DFT results

In experiments on Mg2Si (Fm-3m), the formation enthalpy is -67 kJ/mol. According to r2SCANh, Mg2Si (space group Fm-3m) has an energy of formation of -0.21 eV per atom. According to HSE, DyLuS3 (space group R32) (remark: 4f levels left out) has a calculated least direct gap of 3.64 eV. According to r2SCAN+rVV10, PdRb₄Br₂ (space group P4/mmm) has a density of 3.64 g/cm³, a cohesive energy of 2.42 eV/atom and a states at Fermi level of 0.163 per eV per atom. At the r²SCAN level, NiCsH₂ (space group Cmcm) shows an energy of formation of -0.18 eV per atom. According to r2SCAN+rVV10, Zr₂N₂Se (space group P6₃/mmc) has a net moment of 0.00 μB per atom. According to r2SCAN+D4, Si₂H₄Cl₃ (space group P1) has a density of 1.60 g/cm³. At the r²SCAN level, MnLaBaO₄ (space group I4mm) shows an energy of formation of -2.95 eV per atom. At the r²SCAN level, PtCs₂Sb₂ (space group Cmmm) shows a density of 5.95 g/cm³, an energy above competing phases of 38 meV/atom, a cohesive energy of 3.01 eV/atom and a states at Fermi level of 0.36 per eV per atom. According to r2SCANh, thallium indium disulfide (TlInS₂) (space group P3₁21) has an energy of formation of -0.61 eV per atom. At the r²SCAN level, NiSr₂H₄ (space group P2₁3) shows a calculated least direct gap of 1.33 eV. At the r²SCAN level, CsFeTi2Te2 (space group P4/mmm) shows a calculated band gap of 0.00 eV. When BeI2 (phase not stated) is measured, the formation enthalpy is -189 kJ/mol, or -0.653 eV/atom (298 K). At the r2SCAN+U+rVV10 level, beryllium iodide (BeI₂) (space group P4₂/nmc) shows an energy of formation of -0.62 eV per atom. At the r2SCAN+rVV10 level, SnBaTl₄Te₄ (space group R-3m) shows an energy of formation of -0.65 eV per atom. According to HSE, stibnite-type BiSbSe₃ has a calculated least direct gap of 1.42 eV. At the GGA-PBE level, Sr2InRuO6 (space group P21/c) shows a largest atomic moment of 1.49 μB, a magnetisation of 0.00 T and a lead of parallel spins over the best other order of -24 meV per magnetic atom. According to r2SCANh, BaSrCaP2 (space group Cmc21) has an energy of formation of -1.32 eV per atom.